Computed values

PBEsol run on tetragonal MgIn2SnAs4 in I-42m, #121, at 1 GPa finished: average volume per atom = 27.3 Å3/atom
PBEsol run on rhombohedral strontium metasilicate in R-3, #148 finished: average volume per atom = 11.6 Å3/atom; vs experimental value: SrSiO3 (C2/c): volume 14.92 Å³/atom (293 K, diffraction)
r2SCAN run on tetragonal Cs2SiCl5I in I4mm, #107 finished: average volume per atom = 32.8 Å3/atom
SevenNet-0 (machine-learned potential) run on hexagonal Ni3Al2Bi in P-6m2, #187 finished: average volume per atom = 16.1 Å3/atom
HSE06 run on rhombohedral GaAlO2 in R-3m, #166, -2.4% uniaxial strain along [1-100] finished: average volume per atom = 10.1 Å3/atom
PET-OMat-S (machine-learned potential) run on In3GaP3Sb in R3m, +3% uniaxial strain along [1-100] finished: average volume per atom = 27.7 Å3/atom
rVV10 run on orthorhombic Zr3Ti3Te4 in Amm2, #38, +1% uniaxial strain along [100] finished: average volume per atom = 24.7 Å3/atom
LDA run on cubic NaMgSb in F-43m, #216 finished: average volume per atom = 26.6 Å3/atom; vs experimental value: NaMgSb (P4/nmm): volume 27.57 Å³/atom (diffraction)
PBEsol run on orthorhombic Y2Cu2Sn in Cmmm, #65 finished: average volume per atom = 20.5 Å3/atom
PET-MAD-S 1.6+D3(BJ) (machine-learned potential) run on monoclinic WSSe in Cm, #8 finished: average volume per atom = 19.3 Å3/atom
PET-OMat-S (machine-learned potential) run on tetragonal Ba4MnZn3Ge4 in I-42m, #121 finished: average volume per atom = 27.1 Å3/atom
PET-MAD-S 1.6 (machine-learned potential) run on monoclinic BaAg2TiF8 in P2/m, #10, +0.75% biaxial strain in the (100) plane finished: average volume per atom = 16.0 Å3/atom
PET-MAD-S 1.6 (machine-learned potential) run on monoclinic AuP2 in P21/c, #14 finished: average volume per atom = 19.1 Å3/atom
AM05 run on orthorhombic ZnSn5 in Cmmm, #65 finished: average volume per atom = 24.5 Å3/atom
MACE-MPA-0+D3(BJ) (machine-learned potential) run on HfZrBr8 in P2 finished: average volume per atom = 32.0 Å3/atom
PBEsol run on monoclinic Cs3LaSc2S6 in Cm, #8 finished: average volume per atom = 27.1 Å3/atom